Simulation summary

We ran HSEsol+SOC on a (010)-oriented surface of Zr₃Pt₃ZnAl₂ [No. 38] (t_film = 6.1 Å) and found that its theoretical electronic band gap is 0.0 eV.
We ran r²SCAN on a (10-10)-oriented surface of CoNiGe [No. 189] (t_film = 5.7 Å) and found that its WF is 4.7 eV.
We ran r²SCAN on a neutral Ag-on-Ca antisite in CaLa₄Ag₅ [No. 123] (40 atoms per supercell, pure elements as reference) and found that its energy of formation is 1.1 eV.
We ran rev-vdW-DF2 on Ta4Te3S5 [Pm] (remark: doubtful: the reference from which the result counts may be unsound) and found that its TaS₂–TaTe₂ mixing energy (R3m endmembers as reference) is 5.471 meV per atom.
When Ti₂W₁₀Al₃Cu [No. 42] is calculated with BEEF-vdW (remark: doubtful: it includes the strain energy of another functional's geometry), the TiW₅Al₂–TiW₅Cu₂ mixing energy (P-4m2 endmembers as reference) is 15.27 meV per atom.
When Mg substituting for V in LiVSe2 [R3m] (1 in 7) is calculated with r²SCAN (remark: doubtful: the cells may be in different spin or electronic states, so their differences needn't come from the stated change), the ΔE_sub is -1.3 eV.
We ran HSE on a (100)-oriented surface of RbIO₂F₂ [No. 29] (t_film = 12.7 Å) and found that its theoretical Eg^dir is 5.728 eV.
We ran HSE on As replacing O in ZnAlNO [No. 26] (substitution level 1/8) (remark: doubtful: it includes the strain energy of another functional's geometry) and found that its ΔE_sub is 7.4 eV.
When a (110)-oriented surface of RbNa₂Bi [No. 225] (t_film = 14.1 Å) is calculated with HISS, the theoretical Eg^dir is 0.458 eV.
We ran rMS-RPBEl on a (101)-oriented surface of Mg₃Ge₂ [No. 96] (t_film = 9.9 Å) and found that its WF is 3.7 eV.
We ran HSE12+SOC on a (100)-oriented surface of Pb₃CdS₄ [No. 44] (t_film = 4.1 Å) and found that its valence band maximum below the vacuum level is 5.7 eV.
We ran r²SCAN+SOC on a (110)-oriented surface of Sc₅PdGa₄ [No. 123] (t_film = 9.4 Å) and found that its near-Fermi-level density of states (DOS, window half-width ≈ 0.2 eV) is 0.751 states/eV per atom.
When Ti4VGa5 [P4/mmm] is calculated with GGA-PBEsol, the near-Fermi-level density of states (DOS, window half-width ≈ 0.2 eV) is 0.669 states/eV per atom.
We ran GGA-PBEsol on MgHgZn₂Te₄ [No. 156] and found that its B0 is 43 GPa.
We ran PET-MAD-S 1.6 (machine-learned potential) on Hg5SeTe4 [I-4] and found that its modulus of rigidity (Hill average) is 11.63 GPa, its E_Hill is 31.78 GPa, its stiffness matrix element C11 is 51.70 GPa, its stiffness matrix element C12 is 31.27 GPa, its stiffness matrix element C13 is 35.81 GPa and its stiffness matrix element C33 is 47.07 GPa.
When a 2D form of InGa₅Se₂S₄ [No. 8] (1 monolayer) is calculated with MACE-MPA-0 (machine-learned potential) (remark: doubtful: it includes the strain energy of another functional's geometry), the E_form is -0.6 eV per atom.
When a (100)-oriented surface of Li₂BaGeO₄ [No. 121] (t_film = 13.4 Å) is calculated with HSE, the theoretical electronic band gap is 4.5 eV.
We ran HSE06+D3(BJ) on BiIn₂SbTe₆ [No. 8] and found that its theoretical largest eigenvalue gap in the neighborhood of the Fermi level is 0.400 eV and its theoretical E_LUMO − E_HOMO is 0.400 eV.
When ordered Ba₀.₅Sr₀.₅O₂ [No. 65] is calculated with SevenNet-l3i5+D3(BJ) (machine-learned potential), the mean atomic volume is 16 A^3/atom.
We ran HSE on TaW₂Mo₈ [No. 12] (remark: doubtful: it includes the strain energy of another functional's geometry) and found that its E_form is -0.1 eV per atom.
Measurements on undoped TiO2 (I41/amd) find an optical gap of 3.2 eV (the edge, not the first allowed direct transition, at room temperature, by optical absorption). When K replacing Ti in anatase (TiO₂) (substitution level 1/10) is calculated with GGA-PBEsol, the theoretical largest eigenvalue gap in the neighborhood of the Fermi level is 1.808 eV and the theoretical E_LUMO − E_HOMO is 0.000 eV.
When a (11-20)-oriented surface of SrHfP₂ [No. 160] (t_film = 9.6 Å) is calculated with r²SCAN+SOC (remark: doubtful: it includes the strain energy of another functional's geometry), the surface energy σ is 1.0 J m-2.
When BaCoO₃ [No. 166] is calculated with GGA-PBEsol, the lattice constant a is 5.561 Å and the length of lattice vector c is 20.58 Å.
When Te replacing As (site 1 of 3) in Ga₅PAs₃Sb [No. 160] (substitution level 1/12) is calculated with GGA-PBEsol, the theoretical E_LUMO − E_HOMO is 0.000 eV.
We ran BEEF-vdW on MgPdNiO4 [Imma] and found that its near-Fermi-level density of states (DOS, window half-width ≈ 0.4 eV) is 0.319 states/eV per atom, its spin polarisation near the Fermi level is 31.40 % and its maximum spin magnetic moment on a single atom is 1.481 μB.
When a neutral In vacancy (site 4 of 5) in In5Al3PSb7 [Pm] (32-atom cell, from the pure elements) is calculated with LDA (remark: doubtful: it includes the strain energy of another functional's geometry), the energy of formation is 2.8 eV.
We ran PBEsol+DMFT on In substituting for Sn in VSnS2Se2 [P-3m1] (1 in 4) and found that its largest paramagnetic-state d-shell local moment at long times is 0.839 μB and its largest instantaneous d-electron local moment is 1.952 μB.
We ran r²SCAN on Na substituting for Ag in AgGaTe2 [I-42d] (1 in 8) and found that its lattice constant a is 6.424 Å, its length of lattice vector c is 12.06 Å, its mean dopant-site bond length (CN = 4) is 2.928 Å and its relative change in mean atomic volume is 1.334 %.
When Ta4IrC2 [Cmcm] is calculated with HSEsol, the near-Fermi-level density of states (DOS, window half-width ≈ 0.4 eV) is 0.392 states/eV per atom.
When a (010)-oriented surface of Pb₅CdSe₆ [No. 12] (t_film = 6.4 Å) is calculated with r²SCAN, the surface energy σ is 0.5 J m-2.
When a (100)-oriented surface of MnCoGa [No. 107] (t_film = 4.4 Å) is calculated with HSE, the near-Fermi-level density of states (DOS, window half-width ≈ 0.2 eV) is 0.223 states/eV per atom, the spin polarisation near the Fermi level is 59.86 % and the maximum spin magnetic moment on a single atom is 4.175 μB.
We ran HSE on vanadium replacing Ge in Sc₅Ge₃ [No. 193] (substitution level 1/12) and found that its near-Fermi-level density of states (DOS, window half-width ≈ 0.4 eV) is 0.433 states/eV per atom, its spin polarisation near the Fermi level is -13.79 %, its total magnetic moment per cell is 4.146 μB and its maximum spin magnetic moment on a single atom is 2.975 μB.